[B3PW91] Al4As4CaSe in No. 160: theoretical smallest direct gap = 2.334 eV
[PBEsol] BaSrPb4Te6 in C2/m: cell volume per atom = 35.4 Å3/atom
[HSE06] Ba2BiTaO6 in C2/m, +3% biaxial strain in the (100) plane, other dimensions held: theoretical VBM–CBM gap = 3.56 eV; vs expt.: Ba2BiTaO6 (R-3): band gap 3.2 eV (film, 40 nm, optical absorption)
[HSE06] LiCaScF6 in P3: theoretical smallest direct gap = 8.975 eV, GH = 39.73 GPa, polycrystalline Young's modulus (Hill) = 103.8 GPa, elastic tensor component C11 = 135.0 GPa, elastic tensor component C12 = 68.26 GPa, elastic tensor component C13 = 67.65 GPa
[MACE-MPA-0 (machine-learned potential)] BGaS4Sr in No. 125: GH = 22.30 GPa, polycrystalline Young's modulus (Hill) = 56.44 GPa, elastic tensor component C11 = 62.14 GPa, elastic tensor component C12 = 26.67 GPa, elastic tensor component C13 = 18.16 GPa, elastic tensor component C33 = 120.2 GPa
[r²SCAN] AgInTe2 (silver indium telluride) in No. 160: density of states within about 0.2 eV of the Fermi energy = 0.131 states/eV per atom, E − E(I-42d) = 62.90 meV per atom
[SevenNet-l3i5 (machine-learned potential)] PtRu3Sc2 in No. 166 (remark: without LO-TO splitting): highest optical phonon frequency at Γ = 301 1/cm
[PET-OMat-S (machine-learned potential)] CdCsP in No. 194: GH = 17.87 GPa, polycrystalline Young's modulus (Hill) = 43.14 GPa, elastic tensor component C11 = 68.66 GPa, elastic tensor component C12 = 19.26 GPa, elastic tensor component C13 = 5.71 GPa, elastic tensor component C33 = 36.92 GPa
[HSE06] AgBaGaMg2 in No. 107: cell volume per atom = 26.7 Å3/atom
[r²SCAN+D3(BJ)] ZrTaSnS6 in P3m1, on the lattice of ZrTaSnSe6: theoretical VBM–CBM gap = 0.00 eV
[PET-MAD-S 1.6+D3(BJ) (machine-learned potential)] CdHg4Mg2S7 in No. 160, +1% equibiaxial strain in (0001): cell volume per atom = 24.9 Å3/atom
[HSE12] Nb3Pd in Cmmm: cell volume per atom = 16.9 Å3/atom
[r²SCAN] Ti2P2TeSe in Imm2, on the lattice of Zr2P2TeSe: lowest zone-centre optic mode frequency (negative when imaginary) = 105.2 1/cm
[LDA] CdMgO5Zn3 in No. 160 (remark: doubtful: it includes the strain energy of another functional's geometry): E_form = -1.83 eV/atom
[PBEsol] Ga2B5N6P in R3m: elastic tensor component C33 = 672.7 GPa, elastic tensor component C44 = 133.7 GPa, isotropic Poisson ratio (VRH) = 0.247, empirical-model Hv = 22.98 GPa, longitudinal sound velocity vl (polycrystalline) = 10.07 km/s, polycrystalline transverse sound velocity = 5.833 km/s
[HSE06] NbS7SeSn3 in No. 156: density of states within about 0.4 eV of the Fermi energy = 0.160 states/eV per atom